Calculated properties

At the DD-PBE0 level, a neutral vacant O site in ZrSn2O6 (space group P-31m, no. 162) (27-atom cell) shows a calculated largest gap near EF of 3.537 eV and a calculated energy separation between the highest filled and lowest empty states of 3.537 eV. According to TM, a Sb-on-Sn substitution in CaBi2SnO6 (space group R3, no. 146) (1 in 4) has a calculated largest gap near EF of 3.001 eV and a calculated energy separation between the highest filled and lowest empty states of 0.000 eV. At the DFT-PBEsol level, a neutral vacant Ca site in calcium nitride hydride (Ca2NH) (space group Fd-3m, no. 227) (32-atom cell) shows a calculated largest gap near EF of 1.451 eV and a calculated energy separation between the highest filled and lowest empty states of 0.109 eV. At the MS-B86bl level, neutral antisite Al on the Mn sublattice in Mn2Cr3AlS8 (space group R-3m, no. 166) (28-atom cell) shows a calculated largest gap near EF of 0.975 eV and a calculated energy separation between the highest filled and lowest empty states of 0.000 eV. According to mBEEF, a neutral vacant Ba site in Ba2PdSe (space group R-3m, no. 166) (28-atom cell) has a calculated largest gap near EF of 0.950 eV and a calculated energy separation between the highest filled and lowest empty states of 0.000 eV. Experiment gives FeAsO4 (P21/c) an ordered moment of 4.01 μB (for Fe, 4.2 K, time-of-flight neutron powder diffraction). According to DD-RSH-CAM, ferric arsenate (FeAsO4) (space group C2, no. 5) has a calculated largest gap near EF of 7.689 eV, a calculated energy separation between the highest filled and lowest empty states of 7.689 eV and a max. atomic spin moment ms of 4.281 μB. According to SOGGA11, Br substituting for S in Be2SSe (space group I-42d) (1 in 8) has a calculated largest gap near EF of 2.159 eV and a calculated energy separation between the highest filled and lowest empty states of 0.000 eV. According to r2SCAN+rVV10, a Ni-on-Cu substitution (site 2 of 2) in CuBiO2 (space group P-1, no. 2) (1 in 6) has a calculated largest gap near EF of 0.604 eV and a calculated energy separation between the highest filled and lowest empty states of 0.604 eV.